r2SCAN predicts that Hg2Ge3S7 (P2) has a mean atomic volume of 26.4 Å3/atom. r2SCAN predicts that VMnRb2O4 (I-4) has a mean atomic volume of 17.0 Å3/atom. r2SCAN+U predicts that CaY2V2O8 (P-421m) has a mean atomic volume of 12.9 Å3/atom. PBE predicts that Sm2Zn17 (R-3m) has a mean atomic volume of 16.3 Å3/atom. In the lab, Sm2Zn17 (R-3m) shows a volume of 16.31 Å³/atom (diffraction). r2SCAN gives TaZrN3 (Pnma) a mean atomic volume of 11.5 Å3/atom. r2SCAN gives CuMnTi2 (P4/mmm) a mean atomic volume of 13.6 Å3/atom. r2SCANh predicts that TiLaN2F (Imm2) has a mean atomic volume of 13.0 Å3/atom. PBE predicts that Ag2Se (F-43m) has a mean atomic volume of 103.8 Å3/atom. Experimentally, Ag2Se (P212121) has a volume of 19.86 Å³/atom (290 K, diffraction). r2SCAN+U gives VO (P63/mmc) a mean atomic volume of 10.1 Å3/atom. Experiment gives VO (Fm-3m) a volume of 8.74 Å³/atom (diffraction). r2SCAN+rVV10 gives Ca4Li (R-3m) a mean atomic volume of 39.0 Å3/atom. r2SCAN gives Pt7Eu3B2 (R-3m) a mean atomic volume of 17.0 Å3/atom. Measurements on it find a volume of 16.95 Å³/atom (293 K, diffraction). r2SCAN predicts that PtRbCsAs2 (I4/m) has a mean atomic volume of 35.1 Å3/atom.